Relaxed structures from a DFT study of Ca on In's site in InSb (F-43m)

They can include metastable forms and reference structures, such as a clean host or a free molecule. Learned potentials proposed many of the starting structures, and made any amorphous part.

A periodic cell (CaIn26Sb27, charge -1), relaxed in r2SCAN+rVV10 with forces of up to 0.13 eV/Å left:
54
Lattice="9.7811 0 -9.7811 0 9.7811 -9.7811 9.7811 9.7811 0" pbc="T T T"
In 16.246 16.266 -19.516
Sb 11.285 11.358 -18.058
Sb 14.608 14.617 -17.949
Sb 17.785 17.773 -17.747
In 12.974 9.881 -16.371
In 6.502 9.782 -16.259
In 16.293 13.053 -16.302
In 13.037 16.292 -16.304
In 9.782 6.483 -16.231
Sb 11.419 8.19 -14.689
Sb 8.148 11.446 -14.678
Sb 14.644 11.412 -14.7
Sb 11.394 14.625 -14.724
Sb 14.668 17.931 -14.674
Sb 17.935 14.639 -14.64
In 3.301 9.783 -13.063
In 9.774 9.801 -13.052
In 9.829 16.274 -13.082
In 9.774 3.273 -13.011
In 6.524 6.519 -13.039
In 13.058 6.59 -13.029
In 16.321 9.901 -13.019
In 13.042 13.052 -13.05
Sb 11.601 17.783 -11.544
Sb 11.429 4.925 -11.42
Sb 8.149 8.166 -11.414
Sb 14.713 8.195 -11.398
Sb 4.887 11.445 -11.417
Sb 11.413 11.423 -11.407
Sb 17.962 11.472 -11.376
Sb 14.712 14.632 -11.408
Sb 8.162 14.712 -11.397
Ca 9.675 19.199 -9.879
In 12.972 3.22 -9.764
In 6.553 3.271 -9.775
In 3.342 6.48 -9.782
In 9.783 6.529 -9.78
In 6.513 9.802 -9.788
In 13.06 9.803 -9.766
In 9.791 13.066 -9.771
Sb 8.147 4.926 -8.127
Sb 4.878 8.191 -8.141
Sb 11.415 8.166 -8.147
Sb 8.157 11.423 -8.148
Sb 14.691 11.434 -8.132
Sb 11.427 14.696 -8.141
In 9.807 3.225 -6.584
In 3.274 3.282 -6.503
In 6.535 6.59 -6.501
In 9.798 9.802 -6.501
Sb 4.897 4.94 -4.884
Sb 11.425 11.437 -4.867
Sb 8.166 8.197 -4.844
In 6.531 3.303 -3.252

A periodic cell (CaIn26Sb27, charge +1), relaxed in r2SCAN+rVV10:
54
Lattice="9.7811 0 -9.7811 0 9.7811 -9.7811 9.7811 9.7811 0" pbc="T T T"
In 12.881 12.897 -19.532
Sb 11.144 11.085 -18.202
Sb 14.547 14.543 -17.937
Sb 17.464 17.825 -17.462
In 9.809 12.892 -16.463
In 12.96 9.896 -16.389
In 16.273 13.059 -16.275
In 9.679 6.555 -16.123
Sb 11.407 14.54 -14.803
Sb 11.417 8.211 -14.656
Sb 14.665 11.364 -14.68
Sb 14.672 17.879 -14.671
Sb 8.179 11.533 -14.563
Sb 17.931 14.543 -14.548
In 13.068 13.057 -13.075
In 6.559 6.515 -13
In 13.026 6.573 -13.02
In 9.786 9.808 -13.005
In 16.372 9.904 -12.965
In 9.756 3.128 -12.885
Sb 11.881 17.823 -11.875
Sb 11.417 4.871 -11.412
Sb 8.174 8.155 -11.389
Sb 14.655 8.215 -11.411
Sb 5.001 11.537 -11.376
Sb 11.404 11.482 -11.405
Sb 14.79 14.543 -11.413
Sb 8.233 14.916 -11.33
Sb 18.178 11.111 -11.161
In 3.436 6.553 -9.875
In 6.676 3.133 -9.807
In 9.788 6.489 -9.775
In 6.56 9.808 -9.775
In 13.012 9.82 -9.777
In 9.785 13.127 -9.776
Ca 9.75 18.355 -9.81
In 16.129 6.551 -9.683
Sb 11.393 8.166 -8.167
Sb 8.162 11.48 -8.154
Sb 14.566 11.547 -8.175
Sb 11.33 14.922 -8.228
Sb 8.152 4.872 -8.144
Sb 4.912 8.209 -8.143
In 3.192 3.501 -6.583
In 13.006 6.515 -6.559
In 6.548 6.572 -6.53
In 9.782 9.815 -6.543
In 6.35 0.335 -6.35
Sb 11.391 11.539 -4.99
Sb 4.893 4.982 -4.886
Sb 8.152 8.212 -4.895
In 3.437 0.333 -3.423
In 9.889 6.546 -3.433
In 6.59 3.491 -3.19

A periodic cell (CaIn26Sb27, net moment 1 μB), relaxed in r2SCAN+rVV10:
54
Lattice="9.7811 0 -9.7811 0 9.7811 -9.7811 9.7811 9.7811 0" pbc="T T T"
Sb 11.21 11.225 -18.134
Sb 14.57 14.584 -17.939
Sb 17.591 17.746 -17.573
In 12.97 9.897 -16.377
In 9.813 12.956 -16.413
In 16.281 13.065 -16.288
In 9.748 6.505 -16.17
Sb 11.406 14.591 -14.768
Sb 11.417 8.207 -14.672
Sb 14.655 11.401 -14.685
Sb 14.671 17.928 -14.673
Sb 8.166 11.492 -14.623
Sb 17.927 14.595 -14.585
In 13.053 13.066 -13.059
In 6.536 6.537 -13.024
In 13.038 6.58 -13.03
In 9.778 9.811 -13.026
In 16.347 9.91 -12.991
In 9.759 3.205 -12.946
Sb 11.774 17.753 -11.738
Sb 11.422 4.901 -11.418
Sb 8.163 8.164 -11.399
Sb 14.68 8.207 -11.411
Sb 4.944 11.493 -11.394
Sb 11.411 11.456 -11.406
Sb 14.761 14.592 -11.414
Sb 8.194 14.8 -11.37
Sb 18.084 11.286 -11.257
In 6.619 3.204 -9.796
In 12.927 3.174 -9.756
In 3.397 6.502 -9.807
In 9.783 6.508 -9.778
In 6.541 9.811 -9.78
In 13.033 9.809 -9.774
In 9.787 13.094 -9.773
Ca 9.711 18.755 -9.845
In 16.179 6.506 -9.73
Sb 11.401 8.166 -8.16
Sb 14.631 11.489 -8.163
Sb 11.386 14.79 -8.175
Sb 8.147 4.901 -8.134
Sb 4.898 8.206 -8.14
Sb 8.157 11.457 -8.146
In 3.24 3.379 -6.541
In 13.028 6.532 -6.536
In 6.54 6.583 -6.516
In 9.792 9.812 -6.525
In 6.427 0.174 -6.418
Sb 4.894 4.961 -4.888
Sb 8.155 8.212 -4.875
Sb 11.403 11.489 -4.926
In 3.367 0.174 -3.351
In 9.84 6.515 -3.376
In 6.556 3.394 -3.227

A periodic cell (CaIn26Sb27, charge +1), relaxed in r2SCAN+rVV10:
54
Lattice="9.7811 0 -9.7811 0 9.7811 -9.7811 9.7811 9.7811 0" pbc="T T T"
Sb 11.089 11.03 -18.274
Sb 14.526 14.497 -17.987
Sb 17.442 17.811 -17.47
In 12.934 9.899 -16.448
In 16.274 13.058 -16.304
In 9.688 6.564 -16.161
Sb 11.412 14.53 -14.847
Sb 11.421 8.216 -14.686
Sb 14.646 11.361 -14.734
Sb 14.707 17.876 -14.747
Sb 8.191 11.553 -14.587
Sb 17.933 14.554 -14.59
In 13.071 13.056 -13.108
In 6.573 6.535 -13.035
In 13.026 6.575 -13.048
In 9.794 9.817 -13.037
In 16.353 9.909 -13.017
In 19.535 12.923 -12.929
Sb 11.85 17.873 -11.873
Sb 14.763 14.587 -11.46
Sb 11.417 4.87 -11.443
Sb 8.186 8.167 -11.414
Sb 14.667 8.207 -11.437
Sb 5.006 11.532 -11.421
Sb 11.415 11.483 -11.429
Sb 8.255 14.929 -11.347
Sb 18.127 11.163 -11.214
Ca 9.585 18.337 -9.956
In 3.412 6.585 -9.905
In 9.791 6.49 -9.802
In 6.567 9.821 -9.801
In 13.023 9.812 -9.807
In 16.42 12.968 -9.848
In 9.8 13.128 -9.794
In 16.112 6.524 -9.696
Sb 8.149 4.881 -8.169
Sb 4.913 8.219 -8.177
Sb 11.404 8.161 -8.195
Sb 8.175 11.48 -8.175
Sb 14.558 11.567 -8.215
Sb 11.34 14.927 -8.25
In 9.815 3.099 -6.741
In 3.186 3.502 -6.6
In 13.02 6.495 -6.603
In 6.548 6.59 -6.557
In 9.799 9.813 -6.567
In 6.363 0.376 -6.395
Sb 11.406 11.532 -5.005
Sb 4.897 4.989 -4.917
Sb 8.164 8.214 -4.916
In 3.47 0.301 -3.477
In 9.922 6.546 -3.472
In 6.598 3.514 -3.212
In 3.065 3.067 -0.021

A periodic cell (CaIn26Sb27, charge +1), relaxed in r2SCAN+rVV10 with forces of up to 0.13 eV/Å left:
54
Lattice="9.7811 0 -9.7811 0 9.7811 -9.7811 9.7811 9.7811 0" pbc="T T T"
In 16.162 16.322 -19.391
Sb 11.071 10.982 -18.299
Sb 14.531 14.516 -17.948
Sb 17.606 17.888 -17.523
In 9.797 12.815 -16.517
In 12.915 9.89 -16.435
In 16.264 13.052 -16.277
In 9.734 6.564 -16.16
Sb 11.404 14.465 -14.845
Sb 14.639 11.343 -14.715
Sb 14.623 17.87 -14.66
Sb 11.431 8.213 -14.642
Sb 8.145 11.516 -14.582
Sb 17.907 14.607 -14.605
In 9.945 16.26 -13.232
In 13.076 13.038 -13.075
In 9.769 3.251 -12.959
In 6.538 6.538 -13.005
In 13.077 6.61 -13.008
In 9.773 9.819 -13.023
In 16.368 9.938 -12.984
Sb 11.894 17.769 -11.831
Sb 11.449 4.904 -11.413
Sb 8.164 8.165 -11.396
Sb 14.719 8.219 -11.377
Sb 4.989 11.531 -11.374
Sb 11.405 11.465 -11.407
Sb 14.766 14.563 -11.419
Sb 8.243 14.903 -11.326
Sb 18.131 11.297 -11.241
Ca 9.453 18.399 -10.202
In 12.833 3.08 -9.751
In 6.636 3.21 -9.774
In 3.435 6.538 -9.82
In 9.79 6.507 -9.789
In 6.555 9.815 -9.769
In 13.029 9.823 -9.781
In 9.797 13.119 -9.771
Sb 11.4 8.167 -8.168
Sb 14.605 11.512 -8.158
Sb 11.368 14.862 -8.199
Sb 8.178 4.893 -8.123
Sb 4.929 8.205 -8.125
Sb 8.167 11.472 -8.146
In 3.228 3.453 -6.573
In 12.994 6.489 -6.565
In 6.577 6.594 -6.495
In 9.799 9.821 -6.532
In 6.344 0.238 -6.341
Sb 11.4 11.539 -4.969
Sb 4.902 4.984 -4.888
Sb 8.2 8.211 -4.85
In 3.408 0.3 -3.39
In 6.585 3.495 -3.187

A periodic cell (CaIn26Sb27, net moment 1 μB), relaxed in r2SCAN+rVV10:
54
Lattice="9.7811 0 -9.7811 0 9.7811 -9.7811 9.7811 9.7811 0" pbc="T T T"
Sb 11.181 11.231 -18.112
Sb 14.543 14.569 -17.955
Sb 17.53 17.612 -17.52
In 12.951 9.893 -16.378
In 16.27 13.069 -16.298
In 9.796 6.47 -16.173
Sb 11.398 14.623 -14.752
Sb 11.419 8.197 -14.662
Sb 14.633 11.41 -14.698
Sb 14.666 17.94 -14.69
Sb 8.17 11.479 -14.63
Sb 17.922 14.596 -14.597
In 13.035 13.07 -13.063
In 9.76 3.227 -12.957
In 6.53 6.55 -13.047
In 13.039 6.565 -13.021
In 9.775 9.801 -13.022
In 16.325 9.925 -13.002
Sb 11.647 17.844 -11.606
Sb 11.407 4.91 -11.402
Sb 8.146 8.166 -11.398
Sb 14.671 8.213 -11.411
Sb 4.909 11.464 -11.397
Sb 11.404 11.452 -11.406
Sb 14.711 14.645 -11.436
Sb 8.181 14.761 -11.393
Sb 18.015 11.37 -11.281
In 12.897 3.153 -9.761
In 6.565 3.28 -9.807
In 3.35 6.526 -9.806
In 9.769 6.528 -9.765
In 16.156 6.462 -9.775
In 6.515 9.804 -9.774
In 13.026 9.814 -9.766
In 9.77 13.081 -9.767
Ca 9.522 18.857 -9.789
Sb 14.643 11.487 -8.171
Sb 11.406 14.74 -8.171
Sb 8.131 4.919 -8.123
Sb 4.879 8.198 -8.129
Sb 11.39 8.18 -8.146
Sb 8.141 11.442 -8.142
In 9.807 3.206 -6.617
In 3.244 3.337 -6.52
In 13.028 6.534 -6.544
In 6.525 6.588 -6.495
In 9.774 9.816 -6.503
In 6.454 0.161 -6.45
Sb 4.888 4.941 -4.88
Sb 8.145 8.208 -4.85
Sb 11.403 11.467 -4.896
In 3.334 0.105 -3.325
In 9.848 6.534 -3.334
In 6.534 3.348 -3.23

A periodic cell (CaIn26Sb27, net moment 1 μB), relaxed in r2SCAN+rVV10 with forces of up to 0.11 eV/Å left:
54
Lattice="9.7811 0 -9.7811 0 9.7811 -9.7811 9.7811 9.7811 0" pbc="T T T"
In 12.92 12.95 -19.526
In 16.226 16.328 -19.455
Sb 11.183 11.136 -18.235
Sb 14.581 14.601 -17.942
Sb 17.759 17.909 -17.705
In 9.802 12.866 -16.48
In 12.943 9.881 -16.408
In 16.269 13.055 -16.296
In 9.725 6.542 -16.199
Sb 11.385 14.517 -14.823
Sb 11.423 8.196 -14.673
Sb 14.628 11.391 -14.711
Sb 14.64 17.934 -14.666
Sb 8.153 11.471 -14.637
Sb 17.885 14.647 -14.625
In 13.049 13.062 -13.064
In 9.735 3.278 -12.986
In 6.5 6.543 -13.01
In 13.058 6.594 -13.024
In 9.782 9.807 -13.039
In 16.332 9.924 -13.005
Sb 11.935 17.548 -11.899
Sb 11.439 4.904 -11.427
Sb 8.17 8.155 -11.41
Sb 14.708 8.204 -11.4
Sb 11.416 11.44 -11.41
Sb 4.958 11.497 -11.377
Sb 14.758 14.568 -11.396
Sb 18.087 11.329 -11.304
Sb 8.196 14.795 -11.348
Ca 9.759 18.686 -10.185
In 6.618 3.189 -9.782
In 9.796 6.505 -9.789
In 6.555 9.794 -9.785
In 13.045 9.805 -9.775
In 9.803 13.077 -9.775
In 3.411 6.467 -9.742
Sb 11.41 8.158 -8.162
Sb 8.166 4.888 -8.144
Sb 4.921 8.198 -8.128
Sb 8.158 11.451 -8.146
Sb 14.645 11.464 -8.145
Sb 11.375 14.768 -8.147
In 3.249 3.356 -6.534
In 13.017 6.51 -6.526
In 6.554 6.55 -6.51
In 9.794 9.796 -6.535
In 6.436 0.113 -6.426
Sb 4.895 4.948 -4.881
Sb 8.155 8.208 -4.874
Sb 11.37 11.502 -4.93
In 9.812 6.439 -3.431
In 3.341 0.219 -3.333
In 6.569 3.391 -3.227

A periodic cell (CaIn26Sb27, charge -1), relaxed in r2SCAN+rVV10 with forces of up to 0.16 eV/Å left:
54
Lattice="9.7811 0 -9.7811 0 9.7811 -9.7811 9.7811 9.7811 0" pbc="T T T"
In 16.218 16.235 -19.265
Sb 10.949 11.059 -18.407
Sb 14.512 14.498 -17.937
Sb 17.985 18.002 -17.855
In 12.809 9.885 -16.547
In 16.286 13.04 -16.289
In 13.033 16.265 -16.305
In 9.765 6.526 -16.244
In 6.532 9.766 -16.223
Sb 14.539 11.381 -14.811
Sb 11.404 14.498 -14.83
Sb 11.449 8.189 -14.677
Sb 14.676 17.878 -14.667
Sb 8.171 11.451 -14.634
Sb 17.928 14.639 -14.644
In 13.06 13.04 -13.062
In 10.078 16.232 -13.118
In 9.82 3.312 -12.98
In 6.549 6.516 -13.011
In 13.141 6.646 -12.998
In 3.337 9.768 -13.032
In 9.812 9.794 -13.034
In 16.323 10.163 -13.036
In 6.587 13.134 -12.984
Sb 11.488 4.972 -11.4
Sb 8.179 8.164 -11.395
Sb 11.443 11.424 -11.386
Sb 4.936 11.451 -11.4
Sb 14.7 14.637 -11.415
Sb 11.486 18.007 -11.355
Sb 14.824 8.238 -11.342
Sb 8.218 14.789 -11.343
Sb 18.175 11.448 -11.181
In 12.834 3.061 -9.782
In 6.597 3.309 -9.753
In 3.314 6.524 -9.801
In 9.818 6.545 -9.752
In 6.537 9.792 -9.763
In 13.117 9.84 -9.726
In 9.823 13.071 -9.74
Sb 8.172 4.97 -8.082
Sb 4.892 8.187 -8.126
Sb 11.445 8.193 -8.124
Sb 8.178 11.42 -8.124
Sb 14.742 11.465 -8.087
Sb 11.445 14.718 -8.117
In 9.79 3.06 -6.736
In 3.307 3.322 -6.481
In 9.839 9.835 -6.452
In 6.567 6.642 -6.432
Sb 4.941 4.96 -4.845
Sb 11.48 11.463 -4.832
Sb 8.226 8.229 -4.747
Ca 8.449 8.375 -1.329

A periodic cell (CaIn63Sb64, charge +1), relaxed in r2SCAN+rVV10:
128
Lattice="-13.0415 0 13.0415 0 13.0415 13.0415 -13.0415 13.0415 0" pbc="T T T"
In -6.529 3.286 3.248
In -3.352 0.071 3.347
In -9.789 6.555 3.252
Sb -4.89 4.896 4.887
Sb -8.151 8.159 4.891
Sb -11.41 11.411 4.878
Sb -14.665 14.686 4.905
In -6.519 0.047 6.522
In -9.793 3.284 6.515
In -3.25 3.289 6.525
In -6.523 6.529 6.52
In -16.306 9.791 6.539
In -9.802 9.779 6.521
In -13.044 13.03 6.513
In -6.521 12.997 6.523
In -9.773 16.283 6.512
Sb -4.892 8.158 8.149
Sb -11.42 14.667 8.149
Sb -8.155 4.896 8.153
Sb -11.42 8.136 8.16
Sb -14.675 11.413 8.164
Sb -8.166 11.388 8.162
Sb -17.927 14.695 8.156
Sb -14.671 17.951 8.16
In -9.688 0.07 9.691
In -6.512 3.292 9.792
In -9.795 6.511 9.794
In -3.252 6.558 9.79
In -19.543 9.792 9.778
In -13.048 9.774 9.786
In -6.523 9.78 9.796
In -9.785 13.046 9.781
In -16.301 13.067 9.783
In -13.04 16.319 9.776
In -6.512 16.279 9.772
Sb -11.411 4.848 11.41
Sb -14.667 8.128 11.415
Sb -8.161 8.138 11.418
Sb -17.919 11.415 11.41
Sb -11.417 11.406 11.411
Sb -4.88 11.41 11.406
Sb -21.175 14.691 11.418
Sb -14.668 14.687 11.416
Sb -8.152 14.665 11.418
Sb -11.409 17.947 11.407
Sb -17.922 17.954 11.415
Sb -14.662 21.231 11.419
In -13.044 6.48 13.04
In -16.297 9.774 13.036
In -9.792 9.774 13.042
In -19.571 13.032 13.04
In -13.043 13.047 13.04
In -6.519 13.027 13.041
In -16.307 16.318 13.045
In -9.781 16.318 13.037
In -13.044 19.583 13.039
Ca -13.042 25.537 13.043
In -3.347 9.73 13.076
In -22.874 16.249 13.083
In -19.617 19.514 13.051
Sb -24.526 14.577 14.599
Sb -14.673 4.847 14.673
Sb -17.923 8.137 14.664
Sb -11.419 8.127 14.664
Sb -21.205 11.411 14.674
Sb -14.671 11.405 14.667
Sb -8.168 11.41 14.672
Sb -17.933 14.666 14.664
Sb -11.417 14.684 14.666
Sb -4.911 14.687 14.659
Sb -21.223 17.877 14.678
Sb -14.675 17.946 14.674
Sb -8.162 17.95 14.669
Sb -18.011 21.119 14.689
Sb -11.422 21.225 14.661
Sb -14.954 24.258 14.95
In -16.289 6.511 16.289
In -19.562 9.78 16.282
In -13.04 9.773 16.292
In -6.541 9.79 16.303
In -16.3 13.045 16.299
In -22.847 13.099 16.278
In -9.781 13.066 16.3
In -26.04 16.249 16.253
In -19.572 16.281 16.311
In -13.044 16.318 16.303
In -22.831 19.543 16.294
In -16.316 19.562 16.319
In -13.078 22.772 16.382
Sb -14.666 8.138 17.923
Sb -17.922 11.39 17.918
Sb -11.409 11.411 17.913
Sb -21.181 14.63 17.946
Sb -14.664 14.666 17.93
Sb -8.154 14.692 17.928
Sb -24.448 17.879 17.903
Sb -17.938 17.907 17.938
Sb -11.411 17.947 17.922
Sb -21.199 21.169 17.924
Sb -14.687 21.123 18.01
Sb -17.977 24.44 17.975
In -9.778 9.79 19.54
In -26.076 19.515 19.512
In -16.287 9.781 19.56
In -13.039 13.029 19.563
In -16.311 16.279 19.57
In -13.048 19.513 19.609
In -19.561 19.556 19.563
Sb -24.436 21.121 21.113
Sb -21.147 24.438 21.146
Sb -14.675 11.412 21.201
Sb -17.943 14.628 21.182
Sb -11.42 14.684 21.177
Sb -21.187 17.907 21.188
Sb -14.675 17.878 21.216
Sb -17.924 21.17 21.2
In -13.004 9.734 22.737
In -16.294 19.54 22.827
In -22.806 19.564 22.808
In -16.273 13.097 22.85
In -13.085 16.25 22.869
Sb -24.174 24.263 24.173
Sb -17.907 17.88 24.446
Sb -21.115 21.125 24.439
Sb -14.6 14.582 24.526
In -16.258 16.252 26.039
In -22.744 22.773 26.049
In -19.514 19.515 26.076

A periodic cell (CaIn63Sb64, charge -1), relaxed in r2SCAN+rVV10:
128
Lattice="-13.0415 0 13.0415 0 13.0415 13.0415 -13.0415 13.0415 0" pbc="T T T"
Sb -11.416 11.412 4.84
Sb -4.894 4.894 4.888
Sb -8.16 8.152 4.879
Sb -14.678 14.672 4.851
In -0.063 6.397 6.411
In -6.623 12.975 6.419
In -3.271 3.234 6.506
In -6.526 6.529 6.514
In -9.812 9.785 6.495
In -13.074 13.009 6.473
In -9.819 16.253 6.463
Sb -8.152 4.894 8.147
Sb -11.435 8.135 8.122
Sb -14.694 11.385 8.126
Sb -17.957 14.641 8.126
Sb -11.438 14.634 8.122
Sb -4.886 8.157 8.153
Sb -8.162 11.377 8.161
Sb -14.705 17.914 8.165
In -6.533 3.237 9.772
In -9.796 6.528 9.77
In -3.237 6.569 9.806
In -13.066 9.758 9.762
In -6.463 9.814 9.808
In -16.324 13.014 9.759
In -9.799 13.028 9.768
In -13.048 16.272 9.764
In -6.561 16.288 9.767
In -9.778 19.502 9.766
Sb -11.394 4.87 11.406
Sb -14.686 8.122 11.396
Sb -8.149 8.167 11.388
Sb -17.957 11.384 11.387
Sb -11.425 11.386 11.395
Sb -4.785 11.429 11.432
Sb -14.69 14.646 11.394
Sb -8.156 14.638 11.411
Sb -21.229 14.673 11.405
Sb -17.919 17.918 11.383
Sb -11.437 17.913 11.408
Sb -14.656 21.287 11.428
Ca -1.374 11.628 11.671
In -6.635 6.398 12.982
In -13.06 6.476 13.023
In -16.321 9.758 13.016
In -9.795 9.764 13.041
In -19.61 13.008 13.009
In -13.059 13.015 13.025
In -6.481 13.036 13.044
In -16.319 16.273 13.036
In -9.79 16.282 13.034
In -6.529 19.521 13.019
In -13.048 19.587 13.036
In -23.017 16.109 13.111
In -16.399 22.729 13.323
Sb -24.829 14.301 14.294
Sb -17.96 8.135 14.647
Sb -17.96 14.633 14.645
Sb -21.298 17.811 14.615
Sb -14.674 17.913 14.647
Sb -14.676 4.868 14.687
Sb -11.428 8.121 14.654
Sb -21.241 11.412 14.667
Sb -14.688 11.384 14.657
Sb -8.153 11.405 14.652
Sb -11.425 14.646 14.658
Sb -4.867 14.668 14.678
Sb -8.164 17.915 14.669
Sb -18.086 21.025 14.709
Sb -11.418 21.211 14.666
Sb -14.62 24.507 14.685
In -23.019 13.127 16.105
In -26.011 16.11 16.108
In -9.819 6.445 16.266
In -16.313 6.526 16.285
In -6.572 9.748 16.304
In -19.586 9.785 16.271
In -13.043 9.763 16.287
In -16.315 13.027 16.284
In -9.786 13.027 16.298
In -19.619 16.253 16.264
In -13.049 16.282 16.294
In -6.516 16.291 16.294
In -16.318 19.502 16.306
In -9.798 19.566 16.285
In -13.098 22.808 16.307
In -16.317 26.025 16.317
Sb -21.294 14.606 17.83
Sb -24.51 17.813 17.829
Sb -14.695 8.164 17.932
Sb -17.921 11.377 17.922
Sb -11.433 11.404 17.93
Sb -14.672 14.636 17.927
Sb -8.158 14.664 17.925
Sb -17.977 17.877 17.897
Sb -11.414 17.915 17.92
Sb -21.23 21.124 17.897
Sb -14.697 21.144 17.928
Sb -17.965 24.404 17.927
In -9.785 9.747 19.514
In -6.545 13.001 19.543
In -16.317 16.287 19.522
In -19.585 19.518 19.54
In -16.273 9.813 19.618
In -13.04 13.035 19.604
In -9.788 16.291 19.567
In -13.066 19.52 19.555
In -16.326 22.78 19.552
Sb -24.42 21.025 21.043
Sb -18.067 14.688 21.059
Sb -21.227 17.877 21.147
Sb -11.403 14.668 21.215
Sb -14.694 17.892 21.179
Sb -17.953 21.143 21.172
Sb -21.203 24.404 21.162
Sb -14.651 11.428 21.299
In -25.802 22.733 22.731
In -16.356 13.33 22.768
In -13.071 16.295 22.84
In -16.317 19.528 22.808
In -19.575 22.779 22.799
In -22.809 26.027 22.812
Sb -17.945 17.894 24.432
Sb -21.198 21.144 24.429
Sb -24.441 24.514 24.513
Sb -14.563 14.66 24.559
In -22.819 22.809 26.028
In -16.283 16.293 26.052

A periodic cell (CaIn26Sb27, charge -1), relaxed in r2SCAN+rVV10 with forces of up to 0.10 eV/Å left:
54
Lattice="9.7811 0 -9.7811 0 9.7811 -9.7811 9.7811 9.7811 0" pbc="T T T"
In 13.015 13.042 -19.53
In 16.258 16.291 -19.507
Sb 11.38 11.434 -17.952
Sb 14.629 14.655 -17.922
Sb 17.784 17.84 -17.769
In 9.746 6.509 -16.252
In 13.009 9.867 -16.316
In 9.807 13.036 -16.318
In 16.294 13.052 -16.295
In 6.47 9.792 -16.238
Sb 11.407 8.18 -14.685
Sb 8.143 11.441 -14.668
Sb 14.656 11.426 -14.67
Sb 11.391 14.655 -14.684
Sb 17.918 14.663 -14.642
Sb 14.646 17.943 -14.645
In 9.805 16.298 -13.06
In 9.753 3.278 -13.026
In 6.504 6.522 -13.026
In 13.04 6.567 -13.034
In 9.765 9.789 -13.042
In 16.302 9.873 -13.013
In 13.034 13.053 -13.034
Sb 11.534 17.843 -11.523
Sb 11.417 4.907 -11.416
Sb 8.139 8.157 -11.4
Sb 14.688 8.177 -11.399
Sb 4.886 11.446 -11.406
Sb 11.402 11.415 -11.403
Sb 17.923 11.483 -11.413
Sb 8.151 14.717 -11.386
Sb 14.68 14.654 -11.391
In 6.526 3.267 -9.783
In 9.772 6.51 -9.775
In 6.494 9.786 -9.774
In 13.039 9.785 -9.764
In 9.774 13.052 -9.771
In 13.061 16.29 -9.797
Ca 9.723 19.353 -9.802
Sb 8.136 4.903 -8.127
Sb 4.856 8.175 -8.135
Sb 11.393 8.156 -8.14
Sb 8.141 11.414 -8.145
Sb 14.667 11.429 -8.136
Sb 11.392 14.707 -8.146
In 3.247 3.288 -6.524
In 13.028 6.525 -6.504
In 6.513 6.559 -6.508
In 9.772 9.788 -6.493
Sb 4.882 4.916 -4.883
Sb 8.132 8.18 -4.851
Sb 11.402 11.439 -4.88
In 3.271 0.025 -3.265
In 6.534 3.299 -3.243

A periodic cell (CaIn26Sb27, charge -1), relaxed in r2SCAN+rVV10 with forces of up to 0.14 eV/Å left:
54
Lattice="9.7811 0 -9.7811 0 9.7811 -9.7811 9.7811 9.7811 0" pbc="T T T"
In 16.268 16.3 -19.503
Sb 11.276 11.369 -18.077
Sb 14.612 14.643 -17.959
Sb 17.793 17.823 -17.738
In 12.961 9.891 -16.386
In 16.286 13.064 -16.316
In 9.782 6.505 -16.246
Sb 11.427 8.195 -14.694
Sb 14.623 11.433 -14.72
Sb 8.159 11.459 -14.667
Sb 11.382 14.653 -14.731
Sb 17.916 14.674 -14.667
Sb 14.652 17.953 -14.675
In 9.779 9.795 -13.051
In 13.023 13.068 -13.064
In 9.776 3.326 -13.048
In 6.508 6.538 -13.046
In 13.07 6.598 -13.034
In 16.3 9.92 -13.045
Sb 11.554 17.867 -11.528
Sb 11.435 4.941 -11.426
Sb 8.144 8.17 -11.418
Sb 14.723 8.208 -11.402
Sb 11.414 11.426 -11.413
Sb 4.88 11.47 -11.434
Sb 17.904 11.562 -11.443
Sb 8.162 14.745 -11.407
Sb 14.669 14.672 -11.421
In 12.972 3.235 -9.762
In 6.524 3.326 -9.788
In 3.289 6.517 -9.803
In 9.784 6.54 -9.784
In 6.487 9.803 -9.811
In 13.067 9.811 -9.77
In 9.771 13.066 -9.799
Sb 4.858 8.196 -8.156
Sb 11.414 8.183 -8.153
Sb 8.131 11.432 -8.176
Sb 11.4 14.706 -8.163
Sb 8.145 4.941 -8.13
Sb 14.692 11.456 -8.142
In 9.805 3.234 -6.59
In 6.491 0.034 -6.462
In 3.259 3.301 -6.528
In 13.038 6.526 -6.528
In 6.526 6.606 -6.513
In 9.771 9.817 -6.527
Sb 4.892 4.947 -4.901
Sb 8.151 8.216 -4.856
Sb 11.403 11.456 -4.896
In 3.284 0.036 -3.298
In 6.536 3.328 -3.26
In 9.834 6.536 -3.304
Ca 9.581 9.513 -0.145

A periodic cell (CaIn26Sb27, charge -1), relaxed in r2SCAN+rVV10 with forces of up to 0.10 eV/Å left:
54
Lattice="9.7811 0 -9.7811 0 9.7811 -9.7811 9.7811 9.7811 0" pbc="T T T"
In 12.953 12.954 -19.54
In 16.258 16.271 -19.477
Sb 11.223 11.273 -18.126
Sb 14.593 14.595 -17.956
Sb 17.797 17.8 -17.718
In 12.938 9.854 -16.408
In 9.808 12.955 -16.393
In 16.281 13.039 -16.311
In 13.032 16.275 -16.311
In 9.788 6.485 -16.233
In 6.487 9.795 -16.238
Sb 11.431 8.168 -14.675
Sb 8.154 11.437 -14.658
Sb 14.604 11.397 -14.74
Sb 11.384 14.599 -14.749
Sb 17.917 14.648 -14.67
Sb 14.654 17.918 -14.683
In 9.787 3.311 -13.054
In 3.318 9.797 -13.07
In 16.285 9.893 -13.059
In 13.032 13.041 -13.066
In 9.866 16.275 -13.079
In 13.077 6.567 -13.021
In 9.777 9.776 -13.048
In 6.554 13.094 -13.012
In 16.292 16.295 -13.048
Sb 17.868 11.573 -11.474
Sb 11.616 17.811 -11.534
Sb 11.439 4.911 -11.415
Sb 8.146 8.14 -11.416
Sb 14.724 8.182 -11.391
Sb 4.907 11.438 -11.411
Sb 11.411 11.41 -11.412
Sb 14.67 14.648 -11.425
Sb 8.18 14.73 -11.381
In 6.505 3.31 -9.775
In 3.326 6.486 -9.774
In 9.78 6.511 -9.781
In 6.515 9.776 -9.786
In 13.054 9.788 -9.774
In 9.788 13.049 -9.775
Sb 11.409 8.153 -8.152
Sb 8.152 11.409 -8.151
Sb 8.146 4.909 -8.125
Sb 4.888 8.166 -8.132
Sb 14.683 11.424 -8.142
Sb 11.418 14.687 -8.144
In 3.265 3.271 -6.515
In 6.541 6.565 -6.486
In 9.788 9.787 -6.505
Sb 4.899 4.909 -4.881
Sb 11.418 11.425 -4.878
Sb 8.17 8.181 -4.837
Ca 9.489 9.405 -0.277
